DFT results

formula & symmetry & case & functional & remark & magnetic moment [μ_B/atom] & experiment \\
\hline
molybdenum zirconium tantalum telluride (MoZrTaTe$_6$) & - & sheet & WC & - & 0.0 & - \\
molybdenum rhenium telluride (MoReTe$_4$) & P$\bar{6}$m2, No. 187 & pressurized to 2 GPa & PBE & doubtful & 0.1 & - \\
Hf2NbTiO8 & I-42m & - & r2SCAN & - & 0.1 & - \\
MoZrTaSe6 & - & sheet & LDA (VWN) & - & 0.0 & - \\
FeCoNi2 & Pmmm & -3% biaxial strain in the (001) plane & PBEsol & doubtful & 1.4 & - \\
FePtNi6 & Cmcm & +0.75% biaxial strain in the (010) plane & PBE & - & 0.9 & - \\
stannite Cu2CoSiS4 & - & - & LAK & - & 0.0 & - \\
Nb2MnNi6As4 & Pmn21 & - & PBE & - & 0.0 & - \\
intermetallic PtFe & R$\bar{3}$m, No. 166 & - & PBEsol & - & 1.6 & PtFe (P4/mmm): net moment = 1.7 μB/atom \\
Li2CoMn3O8 & R3m & - & PBE+U & - & 0.4 & - \\
molybdenum rhenium selenide (MoReSe$_4$) & P$\bar{6}$m2, No. 187 & - & rVV10 & - & 0.1 & - \\
intermetallic BeFeCo$_2$ & P4/mmm, No. 123 & - & PBEsol & - & 1.1 & - \\